Computed values

* orthorhombic Ag2CdGeS2Te2 (Fmm2): DFT-r2SCAN lowest optical phonon at the zone centre (negative if imaginary) 21.03 cm⁻¹
* trigonal BaGd2O3 (P-3m1): DFT-r2SCAN (remark: not the ground state) density of states within about 0.2 eV of the Fermi level 0.421 states/eV per atom, spin polarisation near the Fermi level -21.89 %, shear modulus (Hill average) 65.20 GPa, Young's modulus (Hill average) 160.0 GPa, elastic constant C11 178.9 GPa, elastic constant C12 40.06 GPa
* CuAlSnS4 (I-4): TASK mean electron mass 0.51 m_e
* tetragonal AlSm2Zn (P4/mmm): DFT-HSE06 volume 25 Å³/atom
* NbV2SiC4 (P3m1): DFT-HSE06 (remark: without LO-TO splitting) top optical phonon 766 cm-1
* trigonal Cu3In2Mg (P-3m1): DFT-PBEsol density of states within about 0.2 eV of the Fermi level 0.283 states/eV per atom, Drude plasma energy (mean over directions) 7.207 eV, Drude plasma energy (in the basal plane) 7.255 eV, Drude plasma energy (along c) 7.112 eV, resistivity times mean free path, ρλ (mean over directions) 10.60 10⁻¹⁶ Ω m², resistivity times mean free path, ρλ (in the basal plane) 10.72 10⁻¹⁶ Ω m²
* orthorhombic SSe2Y2 (Immm), -3% biaxial strain in the (100) plane: DFT-r2SCAN computed smallest direct gap 1.943 eV
* monoclinic C3Si4Sn3 (Cm): MACE-MPA-0 (machine-learned potential) volume 17 Å³/atom
* cubic Cu4InMn (F-43m), +1% uniaxial strain along [110]: DFT-r2SCAN net moment 0.7 μB/atom
* trigonal Cd2SSe2Zn (P3m1): DFT-r2SCAN lowest optical phonon at the zone centre (negative if imaginary) 31.73 cm⁻¹
* monoclinic ordered BeSiAs0.5P1.5 (C2): SOGGA (remark: doubtful) mean electronic relative permittivity 10.16, long-wavelength refractive index (mean over directions) 3.188
* monoclinic S5Se3Sn3Ta (Pm): r²SCAN+rVV10 density of states within about 0.4 eV of the Fermi level 0.160 states/eV per atom
* trigonal ordered Mg0.125Hg0.875S0.125Se0.875 (P3m1): PET-OMAD-S (machine-learned potential) energy of formation -0.3 eV/atom
* orthorhombic CsSnBr3 (Pnma): PET-OMat-S (machine-learned potential) energy of formation -1.4 eV/atom
* Ru2O2IBr3 (P1), on the lattice of Nb2O2IBr3: TM density of states within about 0.2 eV of the Fermi level 0.500 states/eV per atom
* orthorhombic Pt2Ta (Immm), at 3 GPa: r²SCAN+SOC volume 16 Å³/atom; vs measured: Pt2Ta (Cmcm) at ambient pressure: volume = 15.90 Å³/atom (diffraction)
* orthorhombic Ba2IrO3 (Immm): DFT-PBEsol energy of formation -2.0 eV/atom
* chalcopyrite copper aluminum ditelluride, -0.8% biaxial strain in the (001) plane: DFT-HSE06 (remark: without LO-TO splitting) top optical phonon 329 cm-1
* Pd4AuSn (C2/m), -1.5% uniaxial strain along [001]: DFT-r2SCAN density of states within about 0.2 eV of the Fermi level 0.386 states/eV per atom, energy relative to the unstrained cell 1.253 meV/atom, uniaxial stress, positive in tension -1.756 GPa
* orthorhombic GeSiVW (Pmm2): vdW-DF-cx (remark: doubtful: it includes the strain energy of another functional's geometry) energy of formation -0.1 eV/atom
* Cs2KAg3C6 (C2/m): DFT-HSE06 (remark: doubtful: it includes the strain energy of another functional's geometry) energy of mixing from CsAgC2 and KAgC2 in the P4/mmm structure 9.883 meV/atom
* CsAgSnCl6 (P312): PET-MAD-S 1.6 (machine-learned potential) volume 35 Å³/atom
* Mg2IrAl3 (P63/mmc): PET-OMat-S (machine-learned potential) shear modulus (Hill average) 45.18 GPa, Young's modulus (Hill average) 117.9 GPa, elastic constant C11 147.8 GPa, elastic constant C12 75.32 GPa, elastic constant C13 67.85 GPa, elastic constant C33 189.8 GPa
* orthorhombic yttrium borate (Pnma): DFT-PBEsol (remark: doubtful: it relaxed to a cell whose proportions differ from the given one's by over 8%) volume 11 Å³/atom; vs measured: YBO3 (Cmcm): volume = 10.89 Å³/atom (diffraction)
* rhombohedral ordered ZnS0.6Se0.4 (R3m): DFT-PBEsol (remark: without LO-TO splitting) top optical phonon 332 cm-1
* tetragonal germanium (P43212), +2.25% shear strain between [110] and [001]: Tersoff (force field) energy relative to the unstrained cell 0.788 meV/atom, shear stress 0.513 GPa
* tetragonal Ir3PtSi4 (P4/mmm): DFT-HSE06 computed band gap 0.0 eV
* trigonal ordered Sn0.125Si0.375Ge0.5 (P3m1), at 1.5 GPa: CHGNet 0.3.0 (machine-learned potential) volume 23 Å³/atom
* rhombohedral AcH6Rh (R-3m), -2% biaxial strain in the (0001) plane: r²SCAN+D3(BJ)-ATM+SOC volume 10 Å³/atom
* rhombohedral Al8Ti3Y (R3m): DFT-HSE06 energy of formation -0.4 eV/atom
* monoclinic ordered PtPdTe3Se0.5S0.5 (Cm): r²SCAN+D3(BJ) volume 23 Å³/atom
* trigonal ordered Cd0.375Zn0.625S0.625Se0.375 (P3m1), on the lattice of Mg3Zn5S5Se3: DFT-r2SCAN lowest optical phonon at the zone centre (negative if imaginary) 21.62 cm⁻¹, mean electronic relative permittivity 5.808, long-wavelength refractive index (mean over directions) 2.410